First-principles data

According to PBEsol, trigonal Mn2CoPt9 in P-3m1, No. 164 (remark: not the ground state; without LO-TO splitting) has a maximum zone-center phonon frequency (no LO-TO splitting) of 214 cm-1.
At the PBEsol level, rhombohedral Sr2TlIO6 in R3, No. 146 (remark: without LO-TO splitting) shows a maximum zone-center phonon frequency (no LO-TO splitting) of 645 cm-1.
According to PET-MAD-S 1.6 (machine-learned potential), rhombohedral Mg2Sn3S3Se2 in R-3m, No. 166 (remark: without LO-TO splitting) has a maximum zone-center phonon frequency (no LO-TO splitting) of 298 cm-1.
At the PBEsol level, orthorhombic IrInS in Pmn2_1, No. 31 (remark: without LO-TO splitting) shows a maximum zone-center phonon frequency (no LO-TO splitting) of 413 cm-1.
At the PBEsol level, ε-Ag3Sn (+1.5% [010] uniaxial strain, lateral dimensions fixed) (remark: without LO-TO splitting) shows a maximum zone-center phonon frequency (no LO-TO splitting) of 158 cm-1.
At the MACE-MPA-0 (machine-learned potential) level, orthorhombic W2TiC2Si in Amm2, No. 38 (remark: without LO-TO splitting) shows a maximum zone-center phonon frequency (no LO-TO splitting) of 570 cm-1.
According to HSEsol, monoclinic PbTa2O6 in C2/m, No. 12 (remark: without LO-TO splitting) has a maximum zone-center phonon frequency (no LO-TO splitting) of 863 cm-1.
At the PET-OMat-S+D3(BJ) (machine-learned potential) level, trigonal Sn2GeS3Se3 in P3m1, No. 156 (remark: without LO-TO splitting) shows a maximum zone-center phonon frequency (no LO-TO splitting) of 333 cm-1.
According to PET-OMat-S (machine-learned potential), NiHgF6 in R-3 (remark: without LO-TO splitting) has a maximum zone-center phonon frequency (no LO-TO splitting) of 571 cm-1.
At the HSE06 level, Cs2KZrOF5 in I4mm (remark: without LO-TO splitting) shows a maximum zone-center phonon frequency (no LO-TO splitting) of 775 cm-1.
At the HSE06 level, hexagonal Sc2TiO in P6_3/mmc, No. 194 (remark: without LO-TO splitting) shows a maximum zone-center phonon frequency (no LO-TO splitting) of 379 cm-1.
According to HSE06+D3, O1-NiO2 in P-3m1, No. 164 (strained +1.5% in shear between [11-20] and [0001]) (remark: without LO-TO splitting) has a maximum zone-center phonon frequency (no LO-TO splitting) of 710 cm-1.
At the r2SCAN level, monoclinic Ga2O3 ((010)-plane biaxial strain: +3%) (remark: without LO-TO splitting) shows a maximum zone-center phonon frequency (no LO-TO splitting) of 710 cm-1. In experiments on unstrained Ga2O3 (monoclinic beta, C2/m), the highest zone-centre phonon is 766.7 cm⁻¹ (single crystal, 300 K, Raman scattering).
At the PET-OMat-S (machine-learned potential) level, L12 TaRh3 in Pm-3m (+4.5% shear strain between [110] and [001]) (remark: without LO-TO splitting) shows a maximum zone-center phonon frequency (no LO-TO splitting) of 241 cm-1.
At the GFN1-xTB (tight binding) level, cubic Pd7Cd in Fm-3m, No. 225 (remark: without LO-TO splitting) shows a maximum zone-center phonon frequency (no LO-TO splitting) of 189 cm-1.
According to r2SCAN, tetragonal NaAlVO4 in I-4, No. 82 (remark: without LO-TO splitting) has a maximum zone-center phonon frequency (no LO-TO splitting) of 874 cm-1.
At the PBEsol level, ZrAuHg4 in P6/mmm (remark: without LO-TO splitting) shows a maximum zone-center phonon frequency (no LO-TO splitting) of 137 cm-1.
According to r2SCAN+D3(BJ)-ATM, rhombohedral Li2ZrCl6 in R-3, No. 148 (remark: without LO-TO splitting) has a maximum zone-center phonon frequency (no LO-TO splitting) of 351 cm-1.
According to HSE06, orthorhombic MgVO3 in Cmcm, No. 63 ((100)-plane biaxial strain: +1.6%) (remark: without LO-TO splitting) has a maximum zone-center phonon frequency (no LO-TO splitting) of 997 cm-1.
At the PET-OMat-S (machine-learned potential) level, tetragonal RhCu2Al3 in P4/mmm, No. 123 (remark: without LO-TO splitting) shows a maximum zone-center phonon frequency (no LO-TO splitting) of 341 cm-1.
At the PBEsol level, chalcopyrite MgSiAs2 ((100)-plane biaxial strain: +0.8%) (remark: without LO-TO splitting) shows a maximum zone-center phonon frequency (no LO-TO splitting) of 386 cm-1.
According to EAM (force field), TaW2Mo5 in I4/mmm (remark: without LO-TO splitting) has a maximum zone-center phonon frequency (no LO-TO splitting) of 272 cm-1.
At the r2SCAN level, monoclinic ScBiS2 in C2/c, No. 15 (-2.4% [010] uniaxial strain, lateral dimensions fixed) (remark: without LO-TO splitting) shows a maximum zone-center phonon frequency (no LO-TO splitting) of 367 cm-1.
According to r2SCAN, K2SnGeTe4 in Fmm2 (remark: without LO-TO splitting) has a maximum zone-center phonon frequency (no LO-TO splitting) of 227 cm-1.
According to PBEsol, cubic ScFe4Au in F-43m, No. 216 (remark: without LO-TO splitting) has a maximum zone-center phonon frequency (no LO-TO splitting) of 348 cm-1.
At the PBEsol level, tetragonal LiCuGa2Se4 in I-42m, No. 121 (remark: without LO-TO splitting) shows a maximum zone-center phonon frequency (no LO-TO splitting) of 386 cm-1.
At the PBEsol level, MgSnN2 in I-42d (remark: without LO-TO splitting) shows a maximum zone-center phonon frequency (no LO-TO splitting) of 636 cm-1.
At the PBEsol+D4 level, orthorhombic Ca3SeC3 in Cmmm, No. 65 (+0.5% [010] uniaxial strain) (remark: without LO-TO splitting) shows a maximum zone-center phonon frequency (no LO-TO splitting) of 1676 cm-1.
At the r2SCAN+D3(BJ) level, AlGaS2 in Cm (remark: without LO-TO splitting) shows a maximum zone-center phonon frequency (no LO-TO splitting) of 481 cm-1.
According to HSE06, triclinic K4NiSb2S8 in P-1, No. 2 (remark: without LO-TO splitting) has a maximum zone-center phonon frequency (no LO-TO splitting) of 421 cm-1.
According to PBEsol, monoclinic TiNbSi2 in C2/m, No. 12 (remark: without LO-TO splitting) has a maximum zone-center phonon frequency (no LO-TO splitting) of 402 cm-1.
At the PET-OMat-S (machine-learned potential) level, rhombohedral Li3AgCl4 in R3m, No. 160 (remark: without LO-TO splitting) shows a maximum zone-center phonon frequency (no LO-TO splitting) of 400 cm-1.